Calculated properties

[PET-OMAD-S (machine-learned potential)] Hf2Ge2SeS (P4mm): V/N = 17.6 Å3/atom
[DFT (LDA)] anatase-type O₂Zr (I4₁/amd), uniaxial strain ∥ [001]: -1.5%: V/N = 13.8 Å3/atom; vs observed: unstrained O2Zr (P21/c): volume 11.72 Å³/atom (diffraction)
[DFT (LDA)] monoclinic Ge₅N₈Si (Pm): V/N = 11.6 Å3/atom
[MACE-MPA-0 (machine-learned potential)] cubic CdF₂: V/N = 13.8 Å3/atom; vs observed: volume 13.03 Å³/atom (diffraction)
[DFT-PBEsol] rhombohedral B₅P₃Sb₂ (R3m): V/N = 14.0 Å3/atom
[DFT-PBE] cubic Ba₂O₆PbTi (Fm3̄m): V/N = 14.6 Å3/atom
[PET-OMAD-S (machine-learned potential)] monoclinic Se₂Te₃Zn₅ (C2/m): V/N = 21.1 Å3/atom
[DFT (LDA)] monoclinic IrPdSi₂ (P2₁/m): V/N = 14.2 Å3/atom
[PET-OMat-S (machine-learned potential)] monoclinic N₈Ti₇Zr (C2/m), biaxial ε∥ = +1%, (001) plane: V/N = 10.1 Å3/atom
[DFT-PBEsol] tetragonal Co₉NbTaTi (P4mm), biaxial ε∥ = +1.6%, (001) plane: V/N = 11.5 Å3/atom
[DFT-PBE] monoclinic HfN₂Nb (C2/m), uniaxial strain ∥ [100]: -1.2%: V/N = 11.2 Å3/atom
[DFT-PBE] alpha-Li₂O: V/N = 8.5 Å3/atom; vs observed: volume 8.23 Å³/atom (diffraction)
[DFT-PBE] cubic CoGaW₂ (Fm3̄m): V/N = 14.3 Å3/atom
[PET-OMAD-S+D3(BJ) (machine-learned potential)] tetragonal InPS₄ (I4̄), pressure: 3 GPa: V/N = 20.4 Å3/atom; vs observed: InPS4 (I-4) at ambient pressure: volume 23.87 Å³/atom (diffraction)
[Vashishta (force field)] orthorhombic tridymite (O₂Si) (C222₁), uniaxial strain ∥ [010]: +1.5%: V/N = 14.5 Å3/atom; vs observed: unstrained O2Si (C2221): volume 15.08 Å³/atom (diffraction)
[PET-OMAD-S+D3(BJ) (machine-learned potential)] InB5N6 (P-62m): V/N = 9.7 Å3/atom